First-principles data

Q: What does HSE give for gahnite (zinc aluminate)?
A: The volume per atom is 9.4 A^3/atom.
In the lab, ZnAl2O4 (Fd-3m) shows a volume of 9.44 Å³/atom (diffraction).

Q: What does PBE0 give for Ta (Im-3m)?
A: The volume per atom is 18.1 A^3/atom.
Experiment gives it a volume of 18.01 Å³/atom (diffraction).

Q: What does revPBE give for tetragonal WOCl4 (tungsten tetrachloride oxide) (#79)?
A: The volume per atom is 51.6 A^3/atom.
In the lab, it shows a volume of 23.94 Å³/atom (diffraction).

Task: estimate the optB86b-vdW result for chalcopyrite AgInS2 (I-42d).
Answer: volume per atom 24.6 A^3/atom
Experimentally, AgInS2 (I-42d) has a volume of 24.16 Å³/atom (diffraction).

Q: What does DFT-LDA give for C16 Zr2Ni (#140)?
A: The volume per atom is 17.1 A^3/atom.
As measured, Zr2Ni (I4/mcm) has a volume of 18.47 Å³/atom (diffraction).

Task: estimate the r²SCAN+rVV10 result for orthorhombic cobalt monophosphide.
Answer: volume per atom 11.2 A^3/atom
In experiments on it, the volume is 11.66 Å³/atom (diffraction).

Q: What does MACE-MPA-0 (a learned potential that was trained on PBE), at its own relaxed structure and not DFT's give for Heusler Co2FeGa?
A: The volume per atom is 11.8 A^3/atom.
Experiment gives Co2FeGa (Fm-3m) a volume of 11.80 Å³/atom (diffraction).

Task: estimate the r²SCAN+D4 result for triclinic TlInP2Se6 (#2).
Answer: volume per atom 27.2 A^3/atom
Experiment gives TlInP2Se6 (P-1) a volume of 26.06 Å³/atom (175 K, diffraction).

Task: estimate the revPBE result for cadmium tin diphosphide chalcopyrite.
Answer: volume per atom 26.8 A^3/atom

Task: estimate the PET-MAD (a learned potential that was trained on r²SCAN), at its own relaxed structure and not DFT's result for orthorhombic CaCl2 (Pnnm).
Answer: volume per atom 28.1 A^3/atom
Experiment gives it a volume of 28.09 Å³/atom (diffraction).

Task: estimate the r²SCAN result for orthorhombic CsYHgSe3 (#63).
Answer: volume per atom 31.9 A^3/atom
Experimentally, it has a volume of 30.65 Å³/atom (153 K, diffraction).

Q: What does revPBE+D3 give for wolframite-type manganese(II) molybdate (#13) (remark: D3 may have made this false)?
A: The volume per atom is 11.1 A^3/atom.
Measurements on MnMoO4 (C2/m) find a volume of 14.23 Å³/atom (diffraction).

Q: What does vdW-DF2 give for galena (lead monosulfide) (#225)?
A: The volume per atom is 29.5 A^3/atom.
Experiment gives PbS (Fm-3m) a volume of 26.15 Å³/atom (diffraction).

Task: estimate the SCAN result for yttrium hypocarbide electride.
Answer: volume per atom 23.1 A^3/atom
Experimentally, Y2C (R-3m) has a volume of 22.71 Å³/atom (diffraction).

Task: estimate the HSEsol result for orthorhombic osmium diboride.
Answer: volume per atom 8.9 A^3/atom
Experiment gives it a volume of 9.14 Å³/atom (diffraction).

Q: What does BLYP give for hexagonal niobium disilicide?
A: The volume per atom is 15.5 A^3/atom.
When it is measured, the volume is 14.60 Å³/atom (diffraction).

Q: What does PBE0 give for monoclinic OsGe2 (osmium digermanide) (#12)?
A: The volume per atom is 15.5 A^3/atom.

Task: estimate the GGA-PBEsol result for PbCl2-type barium diiodide.
Answer: volume per atom 40.3 A^3/atom
In experiments on BaI2 (Pnma), the volume is 42.18 Å³/atom (diffraction).

Q: What does MS2 give for cubic Tl3TaS4 (#217)?
A: The volume per atom is 28.4 A^3/atom.
In experiments on it, the volume is 28.20 Å³/atom (diffraction).

Q: What does RPBE give for cotunnite (plumbous chloride) (#62)?
A: The volume per atom is 41.7 A^3/atom.
When it is measured, the volume is 25.91 Å³/atom (diffraction).

Q: What does OFR2 give for trigonal BiTeI (bismuth tellurium iodide) (#156)?
A: The volume per atom is 38.2 A^3/atom.

Q: What does r²SCAN give for orthorhombic LaInO3 (Pnma)?
A: The volume per atom is 14.1 A^3/atom.
As measured, it has a volume of 13.97 Å³/atom (295 K, diffraction).

Task: estimate the revTPSS result for Na2CdGe2S6 (Cc).
Answer: volume per atom 24.7 A^3/atom
Measurements on it find a volume of 23.93 Å³/atom (293 K, diffraction).

Task: estimate the r²SCAN+D4 result for rhombohedral CuCrO2 (copper(I) chromite) (#166).
Answer: volume per atom 10.7 A^3/atom
In the lab, it shows a volume of 10.91 Å³/atom (diffraction).